Calculated properties

PET-OMat-S (machine-learned potential) run on HfGe3O8 (C2/m) finished: mean lattice thermal conductivity at 300 K = 9.830 W/(m K), mean lattice thermal conductivity at 300 K with a single isotope of each element = 9.989 W/(m K)
LDA run on ordered Hg0.125Zn0.875S0.75Te0.25 (P3m1), biaxially strained by +2% in the (0001) plane (remark: doubtful: the gap is so narrow that the bands may be crossed or inverted) finished: calculated band gap = 0.03 eV
r²SCAN run on NaBeSb (P63/mmc) finished: density = 3.674 g/cm³, mean distance to the nearest neighbour = 2.714 Å, lattice constant a = 4.159 Å, lattice constant c = 9.277 Å, mean distance from the Sb site to its 3 nearest neighbours = 2.401 Å; vs measured: density 3.71 g/cm³ (Ni2In type, directly measured density), a = 4.144, c = 9.32 Å (single crystal, powder and single-crystal diffraction)
LDA run on hexagonal Mn3Sn finished: density of states within about 0.2 eV of the Fermi level = 1.407 states/eV per atom, spin polarisation near the Fermi level = 69.22 %, largest spin moment on one atom = 1.314 μB; vs measured: ordered moment 3 μB (hexagonal, AB-stacked breathing kagome, for Mn, neutron diffraction)
GGA-PBEsol run on NbRuMo (P3m1) finished: volume = 15.4 Å³/atom
rVV10 run on CdAl2SnO6 (P-3m1) (remark: without LO-TO splitting) finished: top optical phonon = 829 cm-1
GGA-PBEsol run on ordered SnSi1.5Ge0.5C2 (P3m1), -0.5% strain applied along the [11-20] axis finished: volume = 14.4 Å³/atom
PET-OMat-S (machine-learned potential) run on KCoO2 (P4/nmm), (001) in-plane biaxial strain of +2%, no out-of-plane cell relaxation (remark: not the ground state; without LO-TO splitting) finished: top optical phonon = 743 cm-1
HSE06 run on Pd2CuGa (P4/mmm) finished: lowest optical phonon at the zone centre (negative if imaginary) = 107.9 cm⁻¹
HSE06 run on W3Fe5 (P4/mmm), pressure: 4.5 GPa finished: density of states within about 0.2 eV of the Fermi level = 0.287 states/eV per atom, spin polarisation near the Fermi level = 18.86 %, largest spin moment on one atom = 2.869 μB
BEEF-vdW run on CsInSe (Cmcm) finished: volume = 40.1 Å³/atom
r²SCAN run on lead metatantalate (C2/m) finished: static permittivity = 26.9; vs measured: PbTa2O6 (orthorhombic): static permittivity 300 (ceramic, 298 K, small-signal, approximate)